formula & space group & case & functional & remark & result & lab value \\
\hline
Ag2P2O7 & C2/m & +2.25% shear strain between [001] and [010] & MACE-MPA-0 (machine-learned potential) & without LO-TO splitting & highest-frequency Γ mode without LO–TO splitting 987 1/cm & - \\
Cs2CoS2F & P-3m1 & +1.5% uniaxial strain along [0001] & r2SCAN & - & avg. transverse strain ε$_T$ -0.311 % & - \\
monoclinic MgSiO$_3$ & C2/m & +0.8% equibiaxial strain in (001) & HSE06+BSE & - & binding energy E$_{bind}$ of the lowest momentum-direct exciton 0.810 eV; photon energy of the first optically allowed exciton resonance 5.973 eV; BSE refractive index at 589 nm 1.748 & unstrained MgSiO3 (clinoenstatite): refractive index = 1.654 (at 589 nm, single value for biaxial crystal) \\
orthorhombic BaIn$_2$S$_2$Se$_2$ & Cccm & - & SCAN & doubtful: it includes the strain energy of another functional's geometry & enthalpy of formation -1.25 eV/atom & - \\
trigonal Ta$_5$Mo & P$\bar{3}$m1 & - & SevenNet-0 (machine-learned potential) & - & elastic stiffness c44 21.37 GPa; ν (Hill average) 0.455; longitudinal acoustic velocity (polycrystalline average) 3.835 km s⁻¹; transverse acoustic velocity v$_T$ in polycrystalline form 1.098 km s⁻¹; Θ$_D$ (elastic) 142.8 K & - \\
cubic Ba$_2$CaWO$_6$ & - & - & HSEsol & - & theoretical band gap 4.30 eV & Ba2CaWO6 (I4/m): optical gap = 3.6 eV (at room temperature, from the onset of optical absorption) \\
rhombohedral FrKF$_2$ & R$\bar{3}$m & -3.6% biaxial strain parallel to (0001), zero out-of-plane strain & r2SCAN & - & theoretical lowest direct band-gap energy E$_{dir}$ 6.218 eV & - \\
rhombohedral GeSi$_7$C$_2$ & R3m & at 6 GPa & GFN1-xTB (tight binding) & - & DOS within ~0.2 eV of E$_F$ 0.085 states/eV per atom & - \\
tetragonal strontium hafnium palladium arsenide SrHfPdAs2 & I-4m2 & - & PBEsol & - & enthalpy of formation -0.97 eV/atom & - \\
AgCu2 & I4/mmm & - & PBEsol & - & theoretical band gap 0.00 eV & - \\
rhombohedral Hg$_2$Mg$_3$S$_5$ & R3m & - & HSEsol & - & theoretical band gap 1.84 eV & - \\
trigonal LiInTe$_2$ & P$\bar{3}$m1 & under uniaxial strain of -0.75% in the [11$\bar{2}$0] direction & r2SCAN+rVV10 & - & strain-induced change in total energy 0.274 meV/atom; tension-positive uniaxial stress -0.444 GPa & - \\
cubic In$_4$SbP$_3$ & Pm$\bar{3}$m & - & r2SCAN & - & DOS within ~0.2 eV of E$_F$ 0.562 states/eV per atom & - \\
ZrRuPdSi2 & I-4m2 & - & r2SCAN & - & density ρ 7.613 g/cc; mean NN distance 2.481 Å; cell parameter a 3.935 Å; length of lattice vector c 9.998 Å; mean distance d$_{avg}$ of the 4 nearest atoms from the Pd site 2.382 Å & - \\
Zn2TiPbO6 & R3 & - & N12 & doubtful & CBM effective mass 0.49 m_e & - \\
orthorhombic SbPSe & Immm & - & HSE06 & - & DOS within ~0.2 eV of E$_F$ 0.574 states/eV per atom & - \\
V5Pd & Cmmm & - & HSE03 & - & DOS within ~0.2 eV of E$_F$ 0.671 states/eV per atom & - \\
tetragonal Zr$_4$TiIn & P4/mmm & - & r2SCAN & - & lowest optical phonon frequency at Γ (imaginary shown as negative) 62.82 1/cm & - \\
tetragonal InAl$_2$BN$_4$ & P$\bar{4}$2m & +3% equibiaxial strain in (001) & HSE03 & - & theoretical band gap 2.73 eV & - \\
ScAl5N6 & P3m1 & - & PBEsol & - & B$_0$ 189 GPa & - \\
monoclinic Ca$_2$HfZrSbP$_3$ & Pm & - & PBEsol & - & longitudinal acoustic velocity (polycrystalline average) 5.127 km s⁻¹; transverse acoustic velocity v$_T$ in polycrystalline form 2.951 km s⁻¹; Θ$_D$ (elastic) 348.7 K & - \\
MnGe4 & Im-3m & - & PBEsol+SOC & - & net magnetization 0.54 μB/atom & - \\
orthorhombic Mo$_2$RhPt & Pmmm & - & PBEsol & - & enthalpy of formation -0.27 eV/atom & - \\
ferroelectric NaNO$_2$ & - & - & revPBE0 & - & theoretical band gap 5.33 eV & optical gap = 3.14 eV (293.15 K, optical absorption edge) \\
CrSi2 & Fddd & - & HSE06 & - & theoretical band gap 0.75 eV & CrSi2 (P6222): band gap = 0.3 eV (approximate) \\
hcp Rh & - & at 12 GPa & PBEsol & - & DOS within ~0.2 eV of E$_F$ 1.524 states/eV per atom; directionally averaged bare plasma frequency 8.797 eV; intraband plasma frequency ω$_p$ (E ∥ ab) 8.231 eV; bare c-axis plasma frequency ω$_p$,c 9.831 eV; (ρλ)_avg over directions 3.574 10⁻¹⁶ Ω m²; bulk resistivity × MFP, basal plane 4.412 10⁻¹⁶ Ω m² & Rh (Fm-3m): product of resistivity and mean free path = 4.5 10⁻¹⁶ Ω m² (film, by Fuchs' model, Fuchs-Sondheimer fit of resistivity against thickness); Rh (Fm-3m) at ambient pressure: plasma energy = 4.16 eV (from infrared Drude fit, optical), plasma energy = 5.19 eV (from infrared Drude fit, optical) \\
tetragonal RuRhAl$_2$ & P4/mmm & - & HSE12s & - & theoretical band gap 0.00 eV & - \\
tetragonal CeCoGe$_3$ & I4mm & - & LDA & - & V/N 17.1 Å^3/atom & volume = 18.34 Å³/atom (diffraction) \\
rhombohedral CsRbHCl & R3m & +0.8% equibiaxial strain in (0001) & HSE06 & - & V/N 35.7 Å^3/atom & - \\
hexagonal Ag$_5$Sn & P$\bar{6}$2m & +2% equibiaxial strain in (0001) & PBEsol & - & DOS within ~0.2 eV of E$_F$ 0.322 states/eV per atom; mean in-plane stress σ$_∥$ (positive = tensile) 3.236 GPa & - \\
monoclinic Cs$_5$K$_3$S$_2$Se$_2$ & Cm & under uniaxial strain of -1.2% in the [100] direction & r2SCAN & - & V/N 43.5 Å^3/atom & - \\
trigonal Sn$_3$GeS$_2$Se$_6$ & P3m1 & -1.6% equibiaxial strain in (0001) & LDA & - & V/N 22.8 Å^3/atom & - \\